At the GGA-PBEsol level, trigonal Al2Pt2Mg (P-3m1, no. 164) shows a volume per atom of 17 Å3/atom. At the r²SCAN level, Ta2Zn (I4/mmm) (no spin) shows a volume per atom of 17 Å3/atom. According to r²SCAN, trigonal YLaCF (P-3m1, no. 164) has a volume per atom of 19 Å3/atom. At the r²SCAN level, hexagonal In2La (P6/mmm, no. 191) shows a volume per atom of 28 Å3/atom. According to r²SCAN, rhombohedral PdBaF6 (R-3m, no. 166) has a volume per atom of 14 Å3/atom. According to r²SCAN, rhombohedral Au2Ca5Na5O4 (R-3m, no. 166) has a volume per atom of 21 Å3/atom. At the r²SCAN level, orthorhombic AuK2 (Cmcm, no. 63) shows a volume per atom of 51 Å3/atom. According to r²SCAN, L12 AuCu3 has a volume per atom of 13 Å3/atom. Experiment gives AuCu3 (Pm-3m) a volume of 13.08 Å³/atom (diffraction). At the r²SCAN level, orthorhombic ordered PdCd0.5Zn0.5 (Cmmm, no. 65) shows a volume per atom of 16 Å3/atom. At the r2SCAN+rVV10 level, trigonal NbSc2C2 (P3m1, no. 156) shows a volume per atom of 15 Å3/atom. At the r²SCAN level, tetragonal Tl3Ca2Sr (P4/mmm, no. 123) shows a volume per atom of 30 Å3/atom. According to r2SCAN+D4, rhombohedral Sb2PoSe2 (R-3m, no. 166) has a volume per atom of 30 Å3/atom. According to r2SCAN+rVV10, tetragonal SrCs2Br4 (I-42d, no. 122) has a volume per atom of 37 Å3/atom. At the GGA-PBE level, hexagonal Al2Ir3Th (P6/mmm, no. 191) shows a volume per atom of 18 Å3/atom. At the HSE level, AgInS2 (R-3m) shows a volume per atom of 20 Å3/atom. When it is measured, the volume is 19.76 Å³/atom (diffraction). At the r²SCAN level, rhombohedral HfUC2 (R-3m, no. 166) shows a volume per atom of 14 Å3/atom.